First-principles data

BP (P63/mmc); r²SCAN+rVV10; volume: 17.6 Å³ per atom [experimental value: BP (F-43m): volume 11.77 Å³/atom (diffraction)]
NiSi2 (Fm-3m); GAM (remark: without LO-TO splitting); top optical phonon: 383 cm⁻¹
Ti5Pb (No. 65); PBEsol; lowest optical phonon at the zone centre (negative if imaginary): 111.2 cm⁻¹
Sc3PtGa2Al3 (No. 189); PBEsol; resistivity at 300 K: 29.5 μΩ cm
K2PtS2 (No. 71), +3% (010) biaxial strain, out-of-plane dimension fixed; PBEsol; energy relative to the unstrained cell: 14.26 meV/atom; mean in-plane stress, positive in tension: 3.043 GPa
La4Se3O (No. 221); LDA; transverse speed of sound in a polycrystal: 2.553 km/s; elastic Debye temperature: 291.5 K
Cu2ZnBr4 (No. 111), external pressure of 1.5 GPa; AM05; volume: 23.9 Å³ per atom
CrAl5 (No. 182); HSE06 (remark: doubtful: it includes the strain energy of another functional's geometry); energy of formation: 0.08 eV per atom
HgCdTe2 (Pmc21); LDA; energy of formation: -0.19 eV per atom
Cd4SeTe3 (No. 156); r²SCAN; lattice constant a: 4.562 Å; lattice constant c: 14.92 Å; density: 5.627 g/cm³; mean distance to the nearest neighbour: 2.768 Å
MgLaCu2Zn2 (No. 164); HSE06; density of states within about 0.2 eV of the Fermi level: 0.565 states/eV per atom
BaLaAl2O6 (No. 225); HSE06 (remark: without LO-TO splitting); top optical phonon: 717 cm⁻¹
InGaAl2SbAs3 (Cm); r²SCAN; bulk modulus: 71 GPa
LiScAuTl (No. 216); HSE06; calculated smallest direct gap: 1.203 eV
CoAg2SnTe4 (No. 121); HSE06 (remark: not the ground state; doubtful: it includes the strain energy of another functional's geometry); energy of formation: -0.28 eV per atom
KNaLiVTe4 (No. 82); LDA; volume: 31.1 Å³ per atom